First-principles data

Gd2S3-type scandia was studied in mBEEF (remark: doubtful: it includes the strain energy of another functional's geometry), where its energy of formation equals -3.68 eV/atom. As measured, Sc2O3 (Ia-3) has a formation enthalpy of -1908 kJ/mol (298 K, Kubaschewski thermochemical tables).